B4C4ScSr [P4/m], -3% axial strain in the [110] direction | DFT-PBE | calculated E_gap: 0.00 eV
B4V3 [Immm], under biaxial strain of -0.8% in the (001) plane | DFT-PBEsol | electronic density of states near the Fermi level (within about 0.2 eV): 0.400 states/eV per atom | elastic strain energy: 2.473 meV per atom | ⟨σ_∥⟩ (tension positive): -5.688 GPa
In2BSb3 [P-3m1] | DFT-PBEsol | bulk modulus B_0: 55 GPa
CuInS2 [R3m] | MS2 | calculated E_g (direct): 0.251 eV; vs experiment: CuInS2 (chalcopyrite, I-42d): band gap = 1.55 eV
β-tin germanium | PET-OMat-S (machine-learned potential) | θ_D^el: 341.4 K; vs experiment: Ge (diamond, Fd-3m): Debye temperature = 370 K
N2SnTi [R-3m], under 15 GPa pressure | DFT-PBE | volume per atom: 11.7 A^3/atom
Hg8S3Se2Te3 [Pm] | MACE-MPA-0 (machine-learned potential) | Voigt–Reuss–Hill shear modulus: 13.33 GPa | aggregate Young's modulus Y (VRH): 35.94 GPa | Hill-averaged Poisson ratio: 0.348 | polycrystalline longitudinal sound velocity: 2.797 km/s | polycrystalline shear wave velocity: 1.350 km/s | θ_D^el: 142.6 K
Ge8La4Pd [Pmm2], under 5 GPa pressure | PET-OMat-S (machine-learned potential) | volume per atom: 22.3 A^3/atom
C3Mo2W [P-6m2], -1% axial strain in the [1-100] direction | optB88-vdW | electronic density of states near the Fermi level (within about 0.2 eV): 0.198 states/eV per atom
Mo2Si8TaW [Cmm2] | SevenNet-l3i5 (machine-learned potential) | volume per atom: 13.9 A^3/atom
AlIn2Sb3 [I-4m2] | DFT (LDA) | Voigt–Reuss–Hill shear modulus: 24.97 GPa | aggregate Young's modulus Y (VRH): 64.21 GPa | elastic stiffness constant C11: 88.37 GPa | elastic stiffness constant C12: 23.36 GPa | elastic stiffness constant C13: 38.66 GPa
TiSiC2 [Cm] | LAK (remark: doubtful: it includes the strain energy of another functional's geometry) | ΔE_f: -0.17 eV atom⁻¹
CaLiPb2 [F-43m] | DFT (LDA) (remark: doubtful: it includes the strain energy of another functional's geometry) | ΔE_f: -0.31 eV atom⁻¹
C5Ta3W2 [C2/m], with the lattice vectors of Ta3Nb2C5 | MS2 | electronic density of states near the Fermi level (within about 0.2 eV): 0.365 states/eV per atom
geikielite (magnesium titanate) | DFT-PBEsol | static dielectric constant ε_0: 18.8; vs experiment: static permittivity = 16
chalcopyrite magnesium silicon nitride [I-42d], (001) in-plane biaxial strain of -3.6%, no out-of-plane cell relaxation | DFT-r2SCAN (remark: without LO-TO splitting) | highest optical phonon frequency at Γ: 951 cm-1; vs experiment: unstrained MgSiN2 (wurtzite-derived orthorhombic, Pna21): highest zone-centre phonon = 1026 cm⁻¹ (powder, Raman)